First-principles data

Formula; Symmetry; Functional; Remark; ΔHf [eV atom⁻¹]; experiment
Si2N2O; Cmc21; DFT-PBE; doubtful: it includes the strain energy of another functional's geometry; -1.69; formation enthalpy = -888 kJ/mol (powder, 298.15 K, Knudsen-cell mass spectrometry)
Ba2AgAuP2 (barium silver gold phosphide); P-6m2; DFT (LDA); -; -0.88; -
Pb2TiTaO6 (lead titanium tantalum oxide); P4/mmm; DFT (LDA); doubtful: it includes the strain energy of another functional's geometry; -2.52; -
intermetallic Ru3Ir; Pmm2; DFT-PBEsol; -; -0.05; -